B₂NAs (P4̄m2, tetragonal), (110) biaxial strain, ε = -1%; PBEsol (remark: doubtful: differences from other cells or methods may come from unequal k-meshes, smearings or other settings; without LO-TO splitting); highest-frequency Γ mode without LO–TO splitting 841 cm-1
PbB2GeO6 (R-3); PBEsol; cell parameter a 4.806 Å; c-axis length 16.55 Å; mass per unit volume 5.982 g cm⁻³; mean nearest-neighbour (NN) spacing 1.550 Å; shortest B nearest-neighbour distance 1.381 Å; longest B–X distance (X = first-shell neighbor) 1.381 Å
Ca₄PVS₈ (C2/m, monoclinic); PBE; mass per unit volume 2.739 g cm⁻³; mean nearest-neighbour (NN) spacing 2.480 Å; cell parameter a 14.87 Å; b lattice parameter 4.672 Å; c-axis length 9.112 Å; cell angle beta (conventional cell) 107.1 degrees
MnMg₆LiO₈ (P4/mmm, tetragonal), (100) biaxial strain, ε = +2%; rev-vdW-DF2; average DOS within approximately ±0.4 eV of the Fermi level 0.049 states/eV per atom; highest spin magnetic moment among all atomic sites 3.610 μB
SnCa₂PBr₃ (P4/mmm, tetragonal), +0.75% [100] uniaxial strain; r2SCAN; V/N 29.8 Å^3/atom
SiGe (P6₃mc, hexagonal), (112̄0) biaxial strain, ε = -4.5%; GFN1-xTB (tight binding) (remark: without LO-TO splitting); highest-frequency Γ mode without LO–TO splitting 460 cm-1 [lab value: Si0.5Ge0.5 (diamond-type random alloy, Fd-3m): highest zone-centre phonon 490 cm⁻¹ (film, 300 K, Raman scattering)]
Hf2ZrTiO8 (I-4); PBEsol; V/N 10.8 Å^3/atom
NbFeS₂Se₂ (P6̄m2, hexagonal); HSE06; highest spin magnetic moment among all atomic sites 2.819 μB
GaGeSbTe₄ (I4̄m2, tetragonal), in the unit cell of ScGeSbTe₄; PBEsol; mean nearest-neighbour (NN) spacing 2.934 Å; Ga-site bond length averaged over the 6 nearest neighbours 2.942 Å
Co₂Fe₂N (P4/mmm, tetragonal); PBE; cell parameter a 3.778 Å; c-axis length 3.694 Å; mass per unit volume 7.671 g cm⁻³; mean nearest-neighbour (NN) spacing 2.023 Å; shortest N nearest-neighbour distance 1.847 Å; longest N–X distance (X = first-shell neighbor) 1.889 Å
Mo₂Nb (P3̄m1, trigonal); PBEsol; average DOS within approximately ±0.2 eV of the Fermi level 0.545 states/eV per atom
BaB₆ (Pm3̄m, cubic), (111) biaxial strain, ε = +3%; AM05; strain-induced change in total energy 18.90 meV atom⁻¹; mean in-plane stress (negative in compression) 8.995 GPa
AcBr3 (P63/m); rev-vdW-DF2; conduction-band effective mass 0.81 m0
Al₂RhCo (P4/mmm, tetragonal), in the unit cell of CoNiAl₂; AM05; calculated energy gap 0.00 eV
TaNSe (P21/c); LDA; heat of formation -0.93 eV/atom
RbCdSb (P4/nmm), +2.4% biaxial strain in the (001) plane, other dimensions held; PET-OMAD-S+D3(BJ) (machine-learned potential); strain-induced change in total energy 6.932 meV atom⁻¹; mean in-plane stress (negative in compression) 1.404 GPa
TiHfO4 (Cmmm); GLLB-SC; hole eff. mass (directional harmonic avg.) 2.415 m0
CGeSi₁₄ (P4̄2m, tetragonal); GFN1-xTB (tight binding); bulk modulus B0 94 GPa
V₃SiO₈ (I222, orthorhombic); PBE+U; V/N 9.4 Å^3/atom
TaTiGaO₆ (P4₂nm, tetragonal), at 7.5 GPa; MACE-MPA-0 (machine-learned potential); V/N 10.6 Å^3/atom
Cu₂IrReN₆ (R3̄, rhombohedral), at 4 GPa; PBEsol; V/N 10.0 Å^3/atom
NbSe₂, atomically thin sheet, isotropic in-plane strain of +0.5%; LDA; average DOS within approximately ±0.2 eV of the Fermi level 0.953 states/eV per atom; strain-induced change in total energy 0.716 meV atom⁻¹; mean in-plane 2D stress (positive = tensile) 0.647 N/m
AlSb (I4̄m2, tetragonal); PBEsol+D3(BJ); V/N 21.7 Å^3/atom [lab value: AlSb (F-43m): volume 28.86 Å³/atom (diffraction)]
PtNi2 (P21/m), spins ferromagnetic; LDA; V/N 11.8 Å^3/atom